DFT results

At the DFT-PBEsol level, hexagonal GeSiO₄ [P6₃] shows a m_e* of 0.55 m₀.
At the r²SCAN+rVV10 level, trigonal SnSi₂C₃ [P3m1] shows a ρ of 4.634 g/cc, a mean nearest-neighbor separation of 1.873 Å, a length of lattice vector a of 2.879 Å, a length of lattice vector c of 10.53 Å and an average distance from the Sn site to its first coordination shell of 2.322 Å.
At the r²SCAN+D3(BJ) level, monoclinic HfPtSe₄ [C2/m] (-2.4% biaxial strain in the (100) plane, other dimensions held) shows a near-Fermi-level density of states (DOS, window half-width ≈ 0.2 eV) of 0.069 states/eV per atom, a strain-induced change in total energy of 12.51 meV atom⁻¹ and an average in-plane stress (tensile positive) of -3.561 GPa.
At the rev-vdW-DF2 level, monoclinic MnRuP₂ [P2₁/m] (-4.5% biaxial strain in the (100) plane, other dimensions held) shows a calculated E_gap of 0.0 eV.
According to DFT-PBE, monoclinic Mg₁₇CoAl₁₁ [Cm] has a length of lattice vector a of 10.44 Å, a unit cell dimension b of 14.86 Å, a length of lattice vector c of 8.922 Å and an angle between the a and c axes of the conventional cell of 125.0 °.
At the DFT-PBE level, monoclinic CsRbCl₈ [Pc] (+1.5% biaxial strain in the (100) plane) (remark: doubtful) shows an average volume per atom of 34 Å³ per atom.
According to DFT-PBE, monoclinic Sc₄YB₂N₇ [Cm] has an average distance from the Y site to its 3 nearest neighbors of 2.228 Å.
According to PBE+D3(BJ), kochkarite (PbBi₄Te₇) (+1.6% uniaxial strain along [11-20]) has a directionally averaged hole effective mass (harmonic mean) of 0.076 m₀.
At the DFT-PBE level, an ultrathin sheet of Nb₃SnSe₂S₆ (+1.5% biaxial strain in its plane) (remark: doubtful) shows a near-Fermi-level density of states (DOS, window half-width ≈ 0.2 eV) of 0.374 states/eV per atom.
At the DFT-PBEsol level, orthorhombic CdIn [Pmmn] (-4.5% biaxial strain in the (001) plane, other dimensions held) shows a near-Fermi-level density of states (DOS, window half-width ≈ 0.2 eV) of 0.379 states/eV per atom and an average in-plane stress (tensile positive) of -6.752 GPa.
At the GW (G₀W₀@PBE) level, tetragonal ZrTiO₄ [P4̄m2] shows a calculated E_gap of 3.8 eV. As measured, ZrTiO4 (alloy, Pbcn) has a band gap of 3.65 eV (diffuse reflectance at room temperature).
At the HSE06@PBE level, SnGeSi2O8 [P3] (+0.8% biaxial strain in the (0001) plane) shows a calculated E_gap of 5.3 eV.
According to PBE+U, Ba5Co2BiO10 [Cm] has an average volume per atom of 17 Å³ per atom.
At the DFT-PBEsol level, hexagonal SiSn [P6̄m2] shows a G_VRH of 35.68 GPa, a Hill-averaged Young's modulus of 89.85 GPa, an elastic stiffness constant C11 of 119.8 GPa, an elastic stiffness constant C12 of 40.33 GPa, an elastic stiffness constant C13 of 25.81 GPa and an elastic stiffness constant C33 of 135.9 GPa.
At the SevenNet-l3i5+D3(BJ) (machine-learned potential) level, chalcopyrite CuInSe₂ [I4̄2d] (at 4 GPa) shows an average volume per atom of 23 Å³ per atom. Experiment gives CuInSe2 (I-42d) at ambient pressure a volume of 24.29 Å³/atom (diffraction).
At the PBE+U level, orthorhombic V₄Cr₂O₉F₃ [Amm2] shows a net magnetization of 0.6 Bohr magnetons per atom.
At the DFT-PBEsol level, orthorhombic PdPb₄ [Ccce] (+1% uniaxial strain along [010]) shows a uniaxial tensile stress (negative in compression) of 0.419 GPa.
At the SevenNet-0 (machine-learned potential) level, tetragonal MnIrAl₂ [P4/mmm] shows an elastic stiffness constant C44 of 82.91 GPa, a Poisson's ratio (Voigt–Reuss–Hill average) of 0.340, a polycrystalline P-wave velocity of 5.330 km/s, a transverse wave speed c_T in a polycrystalline solid of 2.622 km/s and an elastic-constant Debye temperature T_D of 368.4 K.
At the DFT (LDA) level, cubic perovskite RbFeF₃ (remark: not the ground state) shows a net magnetization of 0.0 Bohr magnetons per atom. Measurements on RbFeF3 (phase not stated) find a saturation moment per atom of 0.103 μB (1.46 K, weak spontaneous moment).
According to HSE06@PBE, tetragonal Sr₄Bi₂O [I4/mmm] has a calculated direct band gap of 1.612 eV.
According to HSE06@PBE, monoclinic Li₂SO₃ [Cc] has a calculated direct band gap of 6.442 eV.
According to DFT-r2SCAN, NaAuC2N2 [R-3] (at 10 GPa) has a m_e* of 0.05 m₀.
At the RPBE level, tetragonal CoPd₂Ni [P4/mmm] shows a net magnetization of 0.9 Bohr magnetons per atom.
According to SevenNet-l3i5 (machine-learned potential), trigonal InB₃N₄ [P3m1] (remark: without LO-TO splitting) has a top zone-centre optical mode of 1300 1/cm.
At the DFT-PBEsol level, tetragonal GaAlSb₂ [P4̄m2] shows an E_form of -0.1 eV atom⁻¹.
According to r²SCAN+rVV10, GeBi2Te4 [R-3m] (at 4 GPa) has an average volume per atom of 30 Å³ per atom. In experiments on GeBi2Te4 (R-3m) at ambient pressure, the volume is 29.61 Å³/atom (diffraction).
At the DFT-PBE level, an ultrathin sheet of FeCrO₄ (-3% uniaxial strain in its plane, at right angles to a shortest lattice vector) shows a WF of 7.0 eV.
At the PET-MAD-S 1.6 (machine-learned potential) level, tetragonal NaLiB₂O₄ [I4̄] shows an average volume per atom of 8 Å³ per atom.
At the DFT-r2SCAN level, tetragonal Na₄CuCoF₈ [I4/mcm] shows a largest single-site spin moment (m_max) of 2.710 Bohr magnetons.
At the SevenNet-l3i5 (machine-learned potential) level, orthorhombic RuIr₂NbO₈ [Cmm2] (-1% biaxial strain in the (001) plane) shows an average volume per atom of 11 Å³ per atom.
According to DFT-r2SCAN, Nb4BCTe2 [P-3m1] (remark: doubtful: it includes the strain energy of another functional's geometry) has an E_form of -0.5 eV atom⁻¹.
At the DFT-r2SCAN level, an ultrathin sheet of Al₂SeS (remark: without LO-TO splitting) shows a top zone-centre optical mode of 480 1/cm.